Simulation summary

crystal & symmetry & system & method & result & lab value \\
\hline
rhombohedral GaInSSe & R3m, no. 160 & - & LDA (VWN) & conduction-band effective mass 0.10 m_e & - \\
CsCl & Pm-3m & -4.5% biaxial strain in the (110) plane, other dimensions held & HSE06@PBE & theoretical minimum direct energy gap 6.245 eV & unstrained CsCl (Pm-3m): band gap = 8.1 eV \\
B3N2As & Cm & - & GFN1-xTB (tight binding) & mean atomic volume 10.3 A^3/atom & - \\
Ta3AlC2 & P63/mmc & -2.25% biaxial strain in the (0001) plane & PET-OMAD-S (machine-learned potential) & mean atomic volume 12.7 A^3/atom & unstrained Ta3AlC2 (P63/mmc): volume = 13.18 Å³/atom (293 K, diffraction) \\
Al₂TeSe & - & two-dimensional crystal & PBE0@PBE & theoretical E_gap 3.22 eV & - \\
tetragonal TeMoO₆ & P4/mmm, no. 123 & under 3 GPa pressure & GGA-PBE & theoretical E_gap 0.00 eV & - \\
rhombohedral Sb₁₆Te₃ & R3̄m, no. 166 & - & PBE+D3(BJ) & mean atomic volume 30.2 A^3/atom & - \\
ZnGaPS & R3m & -1.5% biaxial strain in the (0001) plane, other dimensions held & GGA-PBEsol & softest optical mode frequency at q = 0 (negative if unstable) 67.81 cm^-1; one-third of the trace of the high-frequency dielectric tensor 8.082; isotropically averaged refractive index n(λ → ∞) 2.843 & - \\